Calculated properties

HSE06 run on CoO4P (P21/c) finished: calculated band gap = 3.0 eV
r²SCAN run on Eu-Hg-Sn compound EuHgSn (P63mc) finished: 5d orbital population per Eu atom (occupied states) = 1.8, E_F-referenced center of mass of the occupied Eu 5d partial DOS = -3.28 eV, 4f orbital population per Eu atom (occupied states) = 6.9, E_F-referenced center of mass of the occupied Eu 4f partial DOS = -0.46 eV, 5d orbital population per Hg atom (occupied states) = 9.9, E_F-referenced center of mass of the occupied Hg 5d partial DOS = -8.02 eV
r2SCAN shifted to the HSE06 gap run on NaZn(CO3)(OH) (Pc) finished: n(589 nm) for E ⊥ bc = 1.54, n_b(589 nm) = 1.64, refractive index along the c axis at 589 nm = 1.65
r2SCAN+rVV10 run on lead selenide (PbSe2) (Pa-3) finished: ⟨V_Bader⟩(Pb) = 26.8 Å^3, ⟨V_Bader⟩(Se) = 32.8 Å^3
r²SCAN run on Sc-Cu-Ga compound Sc3Cu2Ga4 (C2/m) finished: interband ε_2 at 3 eV = 13, interband ε_2 at 5 eV = 11
HSE06 run on potassium strontium platinum oxide (K3Sr2PtO6) (C2/m) finished: calculated minimum direct energy gap = 1.27 eV
HSE06 run on C4H11NO2S (Pmn21) finished: calculated band gap = 7.7 eV
r²SCAN run on potassium bismuth mercury fluoride (KBiHgF6) (P-31c) finished: calculated band gap = 3.9 eV
r²SCAN run on Sn2O(SO4) (P-421c) finished: ab-plane hole mass = 4.3 m_0, effective mass of holes in the c direction = 3.3 m_0
r²SCAN run on C3N4Ti8 (C2/m) (remark: metallic, and in good metals electrons carry most of the heat) finished: electronic thermal conductivity LσT at room temperature (Wiedemann–Franz) = 33 W m⁻¹ K⁻¹, ratio of bulk modulus to shear modulus = 1.41, speed of sound (longitudinal) = 9.91 km/s, transverse wave speed c_T = 5.99 km/s, Debye sound velocity v_D = 6.62 km/s, Debye characteristic temperature = 904 K, minimum lattice contribution to the thermal conductivity = 2.6 W m⁻¹ K⁻¹
r²SCAN run on La-Ru-Zn compound La3RuZn (P-1) finished: abs(C_Q) for Zn = 3.65 MHz, highest-frequency Zn NQR line = 0.997 MHz
r2SCAN+rVV10 run on C2H6N8O3Pb (P21/c) finished: atomic volume = 10 A^3/atom [experimental value: volume 10.95 Å³/atom (296 K, diffraction)]
r²SCAN run on Mn-Au-Al compound MnAu3Al2 (Cmmm) finished: bandgap calculated with spin–orbit coupling (SOC) = 0.00 eV
r²SCAN run on Zr-In compound Zr5In (P-62m) finished: Fermi-level DOS projected onto Zr 4d orbitals (per eV per Zr atom) = 0.75, Fermi-level DOS projected onto In 5s orbitals (per eV per In atom) = 0.021, Fermi-level DOS projected onto In 5p orbitals (per eV per In atom) = 0.18
r²SCAN run on orthorhombic MgN2Sn finished: C44 = 65.4 GPa, C55 = 60.8 GPa, C66 = 69.0 GPa
r²SCAN run on Sc-Tc-Be compound ScTc2Be9 (P63/mmc) finished: 3d orbital population per Sc atom (occupied states) = 1.8, E_F-referenced center of mass of the occupied Sc 3d partial DOS = -2.31 eV, 4d orbital population per Tc atom (occupied states) = 5.9, E_F-referenced center of mass of the occupied Tc 4d partial DOS = -2.86 eV
r²SCAN run on Mn-Co-Pt-Ga compound MnCoPtGa (F-43m) finished: 4s orbital population per Ga atom (occupied states) = 1.2, E_F-referenced center of mass of the occupied Ga 4s partial DOS = -7.64 eV, 4p orbital population per Ga atom (occupied states) = 2.7, E_F-referenced center of mass of the occupied Ga 4p partial DOS = -4.08 eV
r²SCAN run on Gd2MoO12Se3 (P-1) finished: pressure coefficient of the band gap dE_g/dP = -2.9 meV/GPa, calculated band gap volume deformation potential = 0.22 eV, calculated logarithmic volume derivative of the minimum direct bandgap = -0.02 eV, log-log slope of magnetic moment versus volume = 0.01, modulus of hydrostatic compression = 76.8 GPa
r2SCAN+rVV10 run on CaCl6Cs2Ge (Fm-3m) finished: electron DOS effective mass = 1.7 m_0, effective density of states in the conduction band at room temperature = 5.4e+19 cm^-3, energy distance from the lowest conduction band to the next = 0.33 eV, hole mass = 1.5 m_0, hole density-of-states effective mass = 3.6 m_0, effective valence band density of states (300 K) = 1.7e+20 cm^-3
r²SCAN run on scandium iron telluride (Sc5Fe2Te2) (Cmcm) finished: 5p orbital population per Te atom (occupied states) = 4.7, E_F-referenced center of mass of the occupied Te 5p partial DOS = -4.09 eV
HSE06 run on Nb2Se8Br (I422) finished: calculated band gap = 0.0 eV
r²SCAN run on Mg2HfPt9 (P4/mmm) finished: minimum Mg–Pt interatomic distance = 2.76 Å, first-neighbor distance r(Pt–Pt) = 2.78 Å, minimum Hf–Pt interatomic distance = 2.80 Å
r²SCAN run on Ti-Mn-Fe compound Ti2MnFe (Fm-3m) finished: interband ε_2 at 3 eV = 15, interband ε_2 at 5 eV = 8.5
r²SCAN run on Sr-Ir-Ga compound SrIrGa2 (Pmmn) finished: CIE L* = 75, CIELAB a* = -1, b* value = 8, metric chroma C*_ab = 8
r²SCAN run on Ca-Pt-Zn-Al compound Ca2Pt4ZnAl3 (P-4m2) finished: minimum Pt–Al interatomic distance = 2.47 Å, minimum Pt–Zn interatomic distance = 2.56 Å, minimum Ca–Pt interatomic distance = 3.14 Å
r²SCAN run on Zn2Ga8Al3 (Cmmm) finished: plasma frequency = 7.54 eV, r.m.s. Fermi speed = 11.2 ×10⁵ m/s, ρλ = 10.3 ×10⁻¹⁶ Ω m², minimum plasma frequency = 7.37 eV, ħω_p (max) = 7.63 eV, ρ_0λ along the best axis = 10.0 ×10⁻¹⁶ Ω m²
r²SCAN run on Fe-Rh-Al compound FeRhAl2 (P4/mmm) finished: Fermi-level DOS projected onto Fe 3d orbitals (per eV per Fe atom) = 0.92, Fermi-level DOS projected onto Rh 4d orbitals (per eV per Rh atom) = 0.17, Fermi-level DOS projected onto Al 3p orbitals (per eV per Al atom) = 0.17
r²SCAN run on K6PtF12 (R-3) finished: total spin moment M_spin with spin–orbit coupling (SOC) = 1.95 μB per formula unit
r2SCAN+U shifted to the HSE06 gap run on Ag2MnTeO6 (R3) finished: n(0) = 2.32, electronic part of the relative permittivity (ε_el) = 5.38, optical constant n at 589 nm = 2.53, birefringence Δn at long wavelengths = 0.035, Δn(589 nm) = 0.037, direct absorption edge (α = 1 μm⁻¹) = 2.71 eV
r2SCAN+rVV10 run on C4H8BNaO4 (C2/c) finished: mean Bader effective charge Q_B of Na = 0.89 e, mean Bader effective charge Q_B of H = 0.01 e, mean Bader effective charge Q_B of B = 2.41 e, mean Bader effective charge Q_B of C = 0.51 e, mean Bader effective charge Q_B of O = -1.37 e
r2SCAN+rVV10 run on Fr2Ge2Hg3S8 (P-1) finished: sulfur 3p band centre (filled states only, valence band top at zero) = -1.90 eV
r²SCAN run on Hf-Ta-Ga compound Hf3TaGa2 (Fmm2) finished: modulus of elasticity in shear = 89.0 GPa, E = 221 GPa, Poisson ratio = 0.24, D_calc = 12.6 g cm⁻³, modulus of hydrostatic compression = 143 GPa, universal anisotropic index = 0.13